First-principles data

wurtz-stannite MgCu₂SiS₄, Te_S (site 2 of 3), 1 in 16; HSE06; calculated largest energy gap near the Fermi level 2.635 eV; calculated HOMO-LUMO gap 2.635 eV [observed: undoped MgCu2SiS4 (Pmn21): optical gap 3.2 eV (at an unstated temperature, by diffuse reflectance)]
silver indium telluride (I-42d, #122); HSE06; calculated largest energy gap near the Fermi level 0.984 eV; calculated HOMO-LUMO gap 0.984 eV [observed: band gap 0.97 eV (chalcopyrite, 300 K)]
tetragonal copper cadmium germanium selenide, Mg_Ge, 1 in 5; HSE06; calculated largest energy gap near the Fermi level 0.845 eV; calculated HOMO-LUMO gap 0.000 eV [observed: undoped Cu2CdGeSe4 (α, stannite type, I-42m): band gap 1.29 eV]
Mg₃Cd₃S₂Te₄ (P1, #1), P_S (next to 2 Cd and 2 Mg), 1 in 6; HSE06; calculated largest energy gap near the Fermi level 1.050 eV; calculated HOMO-LUMO gap 0.653 eV; total magnetic moment per cell 1 Bohr magnetons; maximum atom-resolved spin moment 0.470 Bohr magnetons
InGa₃P₃As (Cm, #8), V_P⁰ (site 1 of 4), 32-atom cell; HSE06; calculated largest energy gap near the Fermi level 1.084 eV; calculated HOMO-LUMO gap 0.000 eV
2H-silicon carbide, Re_Si, 1 in 36; HSE06 (remark: doubtful); calculated largest energy gap near the Fermi level 0.828 eV [observed: undoped SiC (2H, P63mc): band gap 3.3 eV (indirect)]
Sc₂InAl₅N₈ (Pm, #6), V_Al⁰ (site 2 of 5), 32-atom cell; HSE06 (remark: doubtful: the run may have ended in a false, metastable or unconverged electronic or spin state); calculated largest energy gap near the Fermi level 1.267 eV; calculated HOMO-LUMO gap 1.267 eV; total magnetic moment per cell 1 Bohr magnetons; maximum atom-resolved spin moment 0.555 Bohr magnetons
CdHgSe₂ (I-42d, #122), V_Cd⁰, 32-atom cell; HSE06; calculated largest energy gap near the Fermi level 0.815 eV; calculated HOMO-LUMO gap 0.000 eV
Mg2PbSnSe4 (Pmm2), neutral Pb-on-Sn antisite, 32-atom cell; rVV10; calculated largest energy gap near the Fermi level 0.801 eV; calculated HOMO-LUMO gap 0.801 eV
HfPt₂SSe₅ (P3m1, #156); r²SCAN; calculated largest energy gap near the Fermi level 0.356 eV; calculated HOMO-LUMO gap 0.356 eV
In₃GaAl₃P₇ (Imm2, #44); GW (G0W0 from r2SCAN); calculated largest energy gap near the Fermi level 2.056 eV; calculated HOMO-LUMO gap 2.056 eV
Sr₃GeO (Imma, #74), As_Ge, 1 in 8; HSE06 (remark: doubtful); calculated largest energy gap near the Fermi level 0.582 eV; total magnetic moment per cell 0.500 Bohr magnetons; maximum atom-resolved spin moment 0.018 Bohr magnetons
wolframite-type ScTaO4 (P2/c), Ag substituting for Sc, 12.5% Ag; mBEEF; calculated largest energy gap near the Fermi level 3.010 eV; calculated HOMO-LUMO gap 0.998 eV
tetragonal KH4F5 (I4_1/a), substitutional rubidium impurity at the potassium site, substitution level 1/4; revPBE0; calculated largest energy gap near the Fermi level 10.51 eV; calculated HOMO-LUMO gap 10.51 eV
ZrGe₂Si₃N₈ (Imm2, #44), C_N (next to 1 Ge and 3 Si), 1 in 16; r2SCAN+rVV10; calculated largest energy gap near the Fermi level 1.552 eV; calculated HOMO-LUMO gap 0.000 eV
Mg2PN3 (Cmc21), Se substituting for P, 1 in 6; r²SCAN; calculated largest energy gap near the Fermi level 1.609 eV; calculated HOMO-LUMO gap 0.956 eV [observed: undoped Mg2PN3 (Cmc21): band gap 5.3 eV (powder, N K-edge X-ray emission and absorption spectroscopy)]
In₈P₅As₃ (P3m1, #156); HSE06; calculated largest energy gap near the Fermi level 0.943 eV; calculated HOMO-LUMO gap 0.943 eV
LaCoPoO6 (P312), neutral O vacancy, 27-atom cell; HSE06; calculated largest energy gap near the Fermi level 2.065 eV; calculated HOMO-LUMO gap 2.065 eV
LuVO4 (Cmcm), Ta substituting for V, 1 in 6; HISS; calculated largest energy gap near the Fermi level 5.683 eV; calculated HOMO-LUMO gap 5.683 eV [observed: undoped LuVO4 (I41/amd): band gap 3.87 eV (luminescence excitation spectra)]
SiP, Al substituting for Si in a sheet, 1 in 32; HSE06; calculated largest energy gap near the Fermi level 1.302 eV; total magnetic moment per cell 1 Bohr magnetons; maximum atom-resolved spin moment 0.099 Bohr magnetons
Ba₂ZnAs₂ (C2/c, #15), Au_Zn, 1 in 6; HSE06 (remark: doubtful: the k-mesh, or the interpolation on it, may be too coarse); calculated largest energy gap near the Fermi level 1.069 eV
Li₃H₃N₂ (Pm, #6), V_H⁰ (site 1 of 2), 32-atom cell; r2SCANh; calculated largest energy gap near the Fermi level 2.155 eV; calculated HOMO-LUMO gap 0.000 eV; total magnetic moment per cell 1 Bohr magnetons; maximum atom-resolved spin moment 0.568 Bohr magnetons
ScHf2NbO8 (C2), N substituting for O (4-fold site), 1 in 16; r²SCAN; calculated largest energy gap near the Fermi level 2.106 eV; calculated HOMO-LUMO gap 0.872 eV
orthorhombic beryllium silicon nitride, Se_Si, 1 in 8; r²SCAN; calculated largest energy gap near the Fermi level 3.180 eV; calculated HOMO-LUMO gap 3.180 eV